First-principles data

| Compound | Symmetry | Case | measured | Functional | Remark | Result |
|---|---|---|---|---|---|---|
| MgZnO2 | R3m | -0.75% biaxial strain in the (0001) plane | - | DFT (PBEsol) | - | elastic constant C33 233.3 GPa; elastic constant C44 33.52 GPa; energy relative to the unstrained cell 1.415 meV/atom; mean in-plane stress, positive in tension -1.927 GPa; Poisson's ratio (Hill average) 0.365; longitudinal speed of sound in a polycrystal 6.688 km/s |
| face-centered cubic lithium | - | - | - | DFT (PBE) | - | density of states within about 0.4 eV of the Fermi level 0.475 states/eV per atom |
| Ga2AlAs3 | I-4m2, #119 | - | - | r2SCAN meta-GGA | - | volume 22.8 Å³ per atom |
| Au2S (gold(I) sulfide) | Pn-3m, #224 | +2% (001) biaxial strain | unstrained Au2S (Pn-3m): volume 21.09 Å³/atom (diffraction) | PW91 | - | volume 25.7 Å³ per atom |
| zinc blende ZnS | - | +3% (001) biaxial strain | unstrained ZnS (zincblende, F-43m): band gap 3.85 eV (19 K, measured value quoted from literature) | GW (G0W0 from PBE) | - | calculated smallest direct gap 3.108 eV |
| rock salt tantalum carbide | Fm-3m, #225 | - | - | r2SCAN meta-GGA | doubtful | density of states within about 0.4 eV of the Fermi level 0.288 states/eV per atom |
| antifluorite magnesium stannide | - | under 1.5 GPa | Mg2Sn (Fm-3m) at ambient pressure: bulk modulus 41 GPa | DFT (PBEsol) | - | bulk modulus 50 GPa |
| GaAl2N3 | I4/mmm | +3% uniaxial strain along [100] | GaAl2N3 (alloy, P63mc): band gap 4.87 eV (film, optical transmittance and reflectance) | revTPSS | - | calculated smallest direct gap 3.043 eV |
| ScAuGe | P6_3mc, #186 | - | resistivity 60 μΩ cm (polycrystal, 300 K) | DFT (PBEsol) | doubtful | phonon-limited resistivity at 300 K 53.6 μΩ cm |
| rutile SnO2 | P42/mnm | - | band gap 3.6 eV (n-type) | HSE06@PBE | - | calculated band gap 2.72 eV |
| B19 TiPt | Pmma | - | TiPt (Pm-3m): volume 16.26 Å³/atom (diffraction) | DFT (PBEsol) | - | volume 15.1 Å³ per atom |
| MoAl2 | P6/mmm, #191 | - | - | r2SCAN meta-GGA | - | formation energy -0.17 eV per atom |